Simulation summary

formula	space group	case	functional	volume [Å³/atom]	measured
TiS2	P-3m1	-	DFT (r2SCAN)	20.2	volume = 19.14 Å³/atom (diffraction)
Pd3Ti2	Cmcm	-	DFT (r2SCAN)	15.4	volume = 15.33 Å³/atom (diffraction)
PbZnCa	P6_3/mmc	-	DFT (r2SCAN)	26.1	-
TaHfN	P4/nmm	-	DFT (r2SCAN)	14.1	-
LiV2N3	Cmcm	-	DFT (r2SCAN)	10.1	-
TiAl3-type Ga3Nb	-	spin polarisation off	DFT (r2SCAN)	15.7	Ga3Nb (I4/mmm): volume = 15.69 Å³/atom (diffraction)
Ti2NbAl5	P4/mbm	-	DFT (r2SCAN)	16.0	-
tricopper silicide	P6_3/mmc	-	DFT (r2SCAN)	11.6	-
La2BaH7	I4/mmm	-	DFT (r2SCAN)	14.9	-
Ag2BaO2	P-3m1	-	DFT (r2SCAN)	17.3	-
Gd(C6H4O3N)(SO4)·2H2O	P-1	-	r2SCAN+rVV10	10.6	volume = 11.00 Å³/atom (293 K, diffraction)
La2AlTe	Cmcm	-	r2SCAN+rVV10	32.1	-